First-principles data

ZrGeSiN4 (I212121) was studied in HSE06@PBE, where its calculated band gap equals 4.03 eV.

Within PW91, ordered Ga$_{0.5}$Al$_{0.5}$As (Cm, #8) is found to have a calculated band gap of 1.13 eV.

A freestanding sheet of SSeW was studied in HSE06@PBE (remark: doubtful), where its E$_{vac}$ − E$_{CBM}$ equals 3.63 eV.

Within GGA-PBEsol, ordered W$_{0.5}$Mo$_{0.5}$O$_3$ (P4cc, #103) (under uniaxial strain of +1.5% in the [001] direction) is found to have a strain energy per atom of 1.059 meV/atom and a uniaxial normal stress (compression negative) of 1.835 GPa.

HfO$_6$Sr$_2$Ti (P4/mmm, #123) was studied in r²SCAN, where its atomic volume equals 13.0 A^3/atom.

SnSi3O8 (C2) (at 9 GPa) was studied in SevenNet-l3i5 (machine-learned potential), where its atomic volume equals 12.0 A^3/atom.

A freestanding sheet of ordered Sn$_{0.5}$Ge$_{0.5}$Se$_2$ was studied in SCAN, where its calculated minimum direct band gap equals 0.600 eV.

Experimentally, As2Cu2Sr (I4/mmm) has a band gap of 0 eV (metallic, no gap). As$_2$Cu$_2$Sr (P-3m1, #164) was studied in LDA, where its calculated band gap equals 0.00 eV.

GeSi7 (I-42m) was studied in r²SCAN, where its cell parameter a equals 5.465 Å, its unit cell dimension c equals 10.93 Å, its volumetric mass density equals 2.739 g/cc and its mean nearest-neighbour distance equals 2.359 Å.

CoRu$_3$ (Immm, #71) was studied in GGA-PBE (remark: doubtful: it includes the strain energy of another functional's geometry), where its formation enthalpy equals 0.38 eV atom⁻¹.

Sn2ZrTiO6 (Amm2) was studied in HSE, where its calculated minimum direct band gap equals 2.737 eV.

Within r²SCAN, VSi (Pnma) is found to have a volumetric mass density of 5.054 g/cc, a mean nearest-neighbour distance of 2.406 Å, a cell parameter a of 6.006 Å, a unit-cell parameter b of 3.647 Å, a unit cell dimension c of 4.742 Å and an average distance from the V site to its 7 nearest neighbors of 2.499 Å.

Within rev-vdW-DF2, S$_3$Se$_2$Te$_3$W$_4$ (Pm, #6) (-1.5% isotropic strain within the (001) plane) is found to have a calculated band gap of 0.00 eV.

Within GFN1-xTB (tight binding), AlB$_5$N$_6$ (R32, #155) (under uniaxial strain of -0.8% in the [11-20] direction) (remark: doubtful: it relaxed to a cell whose proportions differ from the given one's by over 8%) is found to have a CBM effective mass of 1.17 mₑ.

When unstrained Se (hexagonal selenium, P3121) is measured, the band gap is 1.8 eV (quoted experimental value). Within PW91, Se (P3$_1$21, #152) (-0.8% isotropic strain within the (0001) plane) is found to have a calculated band gap of 0.38 eV.

Within GW (G₀W₀@PBE), CO$_6$Si$_2$ (C2, #5) is found to have a calculated minimum direct band gap of 9.363 eV.

Within PET-MAD-S 1.6 (machine-learned potential), RbSe$_6$Te$_2$ (R-3m, #166) (P = 3 GPa) is found to have an atomic volume of 31.6 A^3/atom.

Experimentally, NbN (P-6m2) has a volume of 10.44 Å³/atom (diffraction). Within r2SCAN+rVV10, WC-type NbN (P-6m2) is found to have an atomic volume of 11.0 A^3/atom.

Within PET-OMAD-S (machine-learned potential), CaCdO2 (P4/mmm) (+1.2% biaxial strain in the (001) plane) (remark: without LO-TO splitting) is found to have a highest optical phonon frequency at Γ of 405 cm⁻¹.

Within PBE+D3, a freestanding sheet of ordered GaSe$_{0.5}$S$_{0.5}$ (ε$_{biax}$ = +4% in plane) is found to have a calculated minimum direct band gap of 1.466 eV.

MgHfH3 (Cmcm) was studied in GGA-PBEsol, where its D(E) averaged from about 0.2 eV below to about 0.2 eV above E$_F$ equals 0.242 states/eV per atom.

Within PET-OMAD-S (machine-learned potential), Cs$_2$HfI$_6$ (Fm-3m, #225) (+3% isotropic strain within the (110) plane) (remark: without LO-TO splitting) is found to have a highest optical phonon frequency at Γ of 151 cm⁻¹.

MoSe$_3$ (Pm-3m, #221) was studied in GGA-PBEsol, where its formation enthalpy equals 0.18 eV atom⁻¹.

Within GGA-PBE, Ag$_2$Pb (Fm-3m, #225) (keeping the Mg$_2$Pb lattice) is found to have a D(E) averaged from about 0.2 eV below to about 0.2 eV above E$_F$ of 0.468 states/eV per atom and a mean magnitude of the group velocity on the Fermi surface of 8.815 10⁵ m/s.

Within GGA-PBE, In$_2$N$_7$Sc$_5$ (I4/mmm, #139) (under uniaxial strain of -0.75% in the [001] direction) is found to have a calculated minimum direct band gap of 0.262 eV.

Within PBE+D3(BJ), O$_4$Sn$_3$Zn (I4mm, #107) (under uniaxial strain of +2% in the [001] direction) is found to have a CBM effective mass of 0.36 mₑ.

Within GGA-PBE, NiRuSi$_3$ (I4mm, #107) is found to have a volumetric mass density of 6.393 g/cc, a mean nearest-neighbour distance of 2.382 Å, a cell parameter a of 3.160 Å, a unit cell dimension c of 12.70 Å and a mean distance between the Si site and its first-shell neighbors of 2.687 Å.

Na$_2$NbO$_6$Ta (R3, #146) was studied in GGA-PBE (remark: doubtful), where its directionally averaged hole effective mass (harmonic mean) equals 3.374 mₑ.

CuPt-ordered InGaAs2 (R3m) (-1% biaxial strain in the (0001) plane) was studied in PET-OMAD-S (machine-learned potential), where its atomic volume equals 25.1 A^3/atom.

Within LDA, ordered Sn$_{0.1}$Si$_{0.4}$Ge$_{0.5}$ (I-4m2, #119) (under uniaxial strain of +1% in the [110] direction) is found to have a strain energy per atom of 0.736 meV/atom and a uniaxial normal stress (compression negative) of 1.091 GPa.

Al$_6$FeMo (C2/m, #12) (-2.4% isotropic strain within the (100) plane) was studied in GGA-PBEsol, where its maximum distance from Mo to its first-shell neighbors equals 2.820 Å and its relative change in the (100) interplanar spacing equals 1.524 %.

monoclinic Nb6C5 (C2/m) (+1.2% biaxial strain in the (001) plane) was studied in AM05, where its D(E) averaged from about 0.4 eV below to about 0.4 eV above E$_F$ equals 0.347 states/eV per atom.